At the optB88-vdW level, a neutral Bi interstitial (Bi_i) in PbBi2S4 in R-3m, no. 166 (28-atom supercell, elemental reference states) (remark: doubtful: it includes the strain energy of another functional's geometry) shows a formation energy E_f of 3.02 eV.

At the PBEsol+DMFT level, W at the Cr position (W_Cr) in CrPd2Au in P4/mmm, no. 123 (on 1 of 8 sublattice sites) shows a largest long-lived d-shell local moment in the paramagnetic state of 4.389 μ_B and a max. instantaneous d moment of 4.467 μ_B.

According to PBEsol, the SrCuGaN (100) surface in P4/nmm, no. 129 (11.2 Å thick) has a surface energy per unit area of 1.01 J m-2.

According to LDA, copper germanide in P63/mmc, no. 194 has a mean density of states in a window of roughly ±0.4 eV centred on E_F of 0.269 states/eV per atom.

At the HISS level, the (100) surface of CuZn2Al in Pmmn (6.4 Å film) (remark: doubtful) shows a WF of 4.60 eV.

At the PBEsol level, Pd substituting for Pt (site 4 of 4) in FeCo7Pt8 in C2/m (1 in 24) shows a mean density of states in a window of roughly ±0.4 eV centred on E_F of 1.125 states/eV per atom, an electron spin polarization in an energy window around E_F of -53.50 %, a total spin moment m_s of the cell of 56.26 μ_B and a largest on-site spin moment of 2.970 μ_B.

According to MACE-MPA-0 (machine-learned potential), a neutral vacant N site (Va_N) (site 4 of 6) in Hf5ZrN6 in Cm, no. 8 (36-atom supercell, elemental reference states) has a formation energy E_f of 3.26 eV.

According to PET-MAD-S 1.6 (machine-learned potential), Rb2MgCl2Br2 in I4/mmm, no. 139 has a formation energy per atom of -2.16 eV/atom.

According to PBEsol, a neutral interstitial O atom (O_i) in Rh3Pt in I4/mmm, no. 139 (Pt-rich limit, 32-atom supercell) has a formation energy E_f of 1.68 eV.

According to r²SCAN, a neutral vacant P site (Va_P) (site 2 of 4) in Ga7P4As2Sb in Cm, no. 8 (42-atom supercell, elemental reference states) has a formation energy E_f of 2.32 eV.

According to r²SCAN, Na substituting for Fe in FeGa3 in P42/mnm (1 in 8) (remark: doubtful) has a ΔE_sub of 3.65 eV.

At the HSE06+D3(BJ) level, antimony trisulfide in P21/m, no. 11 (remark: doubtful) shows a conduction-band effective mass of 0.31 m₀.

According to HSE06, the V3W6Cr2 (110) surface in C2/m, no. 12 (12.7 Å thick) has a mean density of states in a window of roughly ±0.2 eV centred on E_F of 0.472 states/eV per atom.

According to PBEsol, a neutral O interstitial (O_i) in VTiTaO6 in P42nm, no. 102 (supercell size: 36 atoms) has a total spin moment m_s of the cell of 6 μ_B and a largest on-site spin moment of 1.002 μ_B.

At the HSE06 level, P at the N position (P_N) (site 5 of 7) in Hf3Zr3TiN7 in I4mm, no. 107 (14.3% P-doped) shows a mean density of states in a window of roughly ±0.4 eV centred on E_F of 0.275 states/eV per atom.

According to r2SCAN+D3(BJ), Si3GeS4Se4 in P1, no. 1 has an energy of mixing ΔE_mix (reference states: SiSSe and GeSSe, both in space group P21/c) of 0.457 meV per atom.

According to r²SCAN, SnC in R-3m has a unit cell dimension a of 3.556 Å and a c-axis lattice parameter of 18.28 Å.

According to PBEsol, the BaCuBSe3 (001) surface in C2/m, no. 12 (21.2 Å thick) has an ionization energy of 4.33 eV.

At the HSE06 level, V2MnGeN in I4/mcm, no. 140 (remark: doubtful) shows a net magnetic moment μ of 0.42 μB/atom.

At the N12 level, Ag4Sn2Se5 in P-1, no. 2 shows a mean density of states in a window of roughly ±0.4 eV centred on E_F of 0.488 states/eV per atom.

According to TPSS, Ge substituting for Ga (site 4 of 5) in Ga5AlP2As4 in Pmm2 (1 in 10) (remark: doubtful: it includes the strain energy of another functional's geometry) has a ΔE_sub of 1.50 eV.

According to r2SCAN+D3(BJ)-ATM, orthorhombic LaTiO3 in Pnma has a formation energy per atom of -3.56 eV/atom.

At the LDA level, LiNbO3-type magnesium titanate in R3c, no. 161 (remark: doubtful: it includes the strain energy of another functional's geometry) shows a formation energy per atom of -3.29 eV/atom. In experiments on MgTiO3 (R-3), the formation enthalpy is -1570 kJ/mol (298 K, Kubaschewski's thermochemical tables).

At the PBEsol level, the TiRu5Al4 (110) surface in P4/mmm, no. 123 (8.5 Å thick) shows a surface energy per unit area of 2.58 J m-2.